r2SCAN+D3(BJ) run on WMoTe₄ (space group P2₁/m, No. 11), -2.4% [010] uniaxial strain finished: first-shell Mo bond distance (max.) = 2.869 Å, mean lateral strain ε_lat = 0.962 %
PET-OMAD-S (machine-learned potential) run on Pb3ZrSn2O9 (space group Pmm2), -0.5% biaxial strain in the (001) plane finished: ΔE vs. the undeformed cell = 0.518 meV atom⁻¹, half-trace of the in-plane stress tensor (compression negative) = -1.189 GPa
LDA run on KMgSb (space group P4/nmm, No. 129), -3% (001) biaxial strain, out-of-plane dimension fixed (remark: doubtful) finished: lowest zone-center optical phonon frequency (negative if imaginary) = 78.31 cm^-1
LDA run on cristobalite-type BAsO4 (space group I-4), +3% biaxial strain in the (110) plane finished: average volume per atom = 11.4 Å^3/atom [experiment: unstrained BAsO4 (I-4): volume 11.26 Å³/atom (diffraction)]
SevenNet-l3i5 (machine-learned potential) run on Li2BiAsF12 (space group P-1), -0.8% biaxial strain in the (001) plane finished: average volume per atom = 13.7 Å^3/atom
PBEsol run on GaAlSb2 (space group R3m), -2.25% uniaxial strain along [0001] finished: average volume per atom = 28.6 Å^3/atom
PBEsol run on SrVSb₂ (space group I4/mmm, No. 139) finished: a = 4.188 Å, lattice parameter c = 23.70 Å, ρ = 6.105 g cm⁻³, average distance from each atom to its closest neighbor = 2.924 Å, minimum first-shell coordination distance d_min of Sb = 2.715 Å, first-shell Sb bond distance (max.) = 2.962 Å
PBEsol run on In₃AlP₃As (space group Aem2, No. 39), +1% [010] uniaxial strain, lateral dimensions fixed finished: CBM effective mass = 0.07 m_0
PBEsol run on CdZnHf₄O₁₀ (space group Amm2, No. 38), in the CdZnGe₄O₁₀ lattice finished: CBM effective mass = 0.48 m_0
PBEsol run on Au4NF (space group P-43m), at 2.5 GPa finished: computed electronic band gap = 0.00 eV
PW91 run on PtNi3 (space group C2/m), spins ferromagnetic finished: DOS within ~0.4 eV of E_F = 1.489 states/eV per atom, spin polarisation of the electronic states near the Fermi level = -59.11 %, largest single-site spin moment (m_max) = 0.785 Bohr magnetons
LDA (VWN) run on CrB-type YSi finished: computed electronic band gap = 0.00 eV [experiment: band gap 0 eV (metallic, no gap)]